Simulation summary

Task: estimate the r2SCAN+rVV10 result for CuPtPS2 (Cmc2_1, no. 36).
Answer: V/N 16.4 Å³/atom

Q: What does HSE06 hybrid DFT give for Y15Ag16GaSe32 (P1, no. 1)?
A: The V/N is 24.9 Å³/atom.

Q: What does r2SCAN meta-GGA give for FeNiSi (Pnma, no. 62) (no spin)?
A: The V/N is 10.5 Å³/atom.

Task: estimate the r2SCAN meta-GGA result for beta-La2WO6 (P2_12_12_1, no. 19).
Answer: V/N 13.9 Å³/atom
In the lab, La2WO6 (Pmn21) shows a volume of 15.04 Å³/atom (298 K, diffraction).

Task: estimate the r2SCAN meta-GGA result for Ba3Au2 (R-3, no. 148).
Answer: V/N 38.1 Å³/atom

Task: estimate the r2SCAN meta-GGA result for Fe5Al2Ge (I4/mmm, no. 139).
Answer: V/N 12.5 Å³/atom

Task: estimate the r2SCAN meta-GGA result for TiNbC2 (I4_1/amd, no. 141).
Answer: V/N 10.7 Å³/atom

Task: estimate the r2SCAN meta-GGA result for Hf4Zr6Ga3Sb3 (P-62m, no. 189).
Answer: V/N 21.0 Å³/atom